Calculated properties

- C2H6Se6 (space group P21/c), under uniaxial strain of -1.5% in the [010] direction: rVV10 mean electron effective mass 1.24 electron masses
- C8H9NOSe (space group P-1), external pressure of 1.5 GPa: HSE06+D3(BJ) calculated smallest direct gap 4.095 eV, hole mass (harmonic mean over directions) 2.795 m_e
- Pd2P (space group Cmc21): DFT-r2SCAN density 9.207 g/cm³, mean distance to the nearest neighbour 2.385 Å, lattice constant a 3.333 Å, lattice constant b 16.70 Å, lattice constant c 6.321 Å, mean distance from the P site to its first shell of neighbours 2.577 Å
- MgPt2 (space group Pnma): EAM (force field) shear modulus (Hill average) 29.20 GPa, Young's modulus (Hill average) 82.23 GPa, Poisson's ratio (Hill average) 0.408, longitudinal speed of sound in a polycrystal 3.631 km/s, transverse speed of sound in a polycrystal 1.430 km/s, elastic Debye temperature 191.2 K
- HfPt4Te10 (space group C2/m), external pressure of 3 GPa: HSE06+D3(BJ) calculated band gap 0.0 eV
- C10H6F2N4 (space group P-1): rVV10 volume 10 Å³ per atom [experimental value: volume 10.78 Å³/atom (293 K, diffraction)]
- InAl4NAs4 (space group R3m): DFT-PBEsol formation energy -0.3 eV per atom
- Sc2TiP3 (space group P-3m1): MACE-MPA-0 (machine-learned potential) (remark: without LO-TO splitting) highest zone-center phonon frequency 355 cm⁻¹
- Sr2Au4AgSn3 (space group P-4m2): DFT (LDA) (remark: doubtful: it includes the strain energy of another functional's geometry) formation energy -0.6 eV per atom
- alpha-Sr2VO4 (space group I4/mmm), -1.5% biaxial strain in the (100) plane: OFR2 density of states within about 0.2 eV of the Fermi level 0.328 states/eV per atom, spin polarisation near the Fermi level 85.35 %, largest spin moment on one atom 0.836 μB
- LaErAg2Si2 (space group P-3m1): PET-OMat-S (machine-learned potential) bulk modulus 80 GPa
- Ga3AlTeSe3 (space group P3m1), external pressure of 2 GPa: HSE06+D3 volume 25 Å³ per atom
- Hf7ZrC2N2 (space group Pmm2): DFT-r2SCAN volume 16 Å³ per atom
- W2NiPt (space group Pmm2), external pressure of 2 GPa: PET-OMAD-S (machine-learned potential) volume 14 Å³ per atom
- MoSnS2Te2 (space group P-3m1), in the ZrSnS2Te2 lattice: rev-vdW-DF2 reflectance at 589 nm 44.73 %, refractive index at 589 nm 3.135, extinction coefficient at 589 nm 2.365, refractive index at 193 nm 0.992, extinction coefficient at 193 nm 2.050
- Zr2PdSi2 (space group Immm): v2-sregTM density of states within about 0.2 eV of the Fermi level 0.616 states/eV per atom
- MnAu2Ag6 (space group P-1): WC density of states within about 0.2 eV of the Fermi level 0.351 states/eV per atom, spin polarisation near the Fermi level -19.94 %, largest spin moment on one atom 4.023 μB
- wurtzite magnesium telluride: MACE-MPA-0 (machine-learned potential) volume 34 Å³ per atom [experimental value: volume 32.42 Å³/atom (diffraction)]
- CCl3F3Sn (space group C2/m): rVV10 (remark: doubtful) mean electron effective mass 2.03 electron masses
- C13H12N2O2 (space group P-1): RS-DDH calculated smallest direct gap 5.421 eV
- BaCoO2 (space group P4/nmm): DFT-HSE06 (remark: not the ground state) calculated band gap 0.0 eV
- LiBaSrO6At (space group F-43m): DFT-PBEsol (remark: doubtful) hole mass (harmonic mean over directions) 1.213 m_e
- Ba2SnTe5 (space group Cm): DFT-PBEsol density of states within about 0.2 eV of the Fermi level 0.113 states/eV per atom
- TaW2 (space group Fd-3m): PET-OMat-S (machine-learned potential) volume 18 Å³ per atom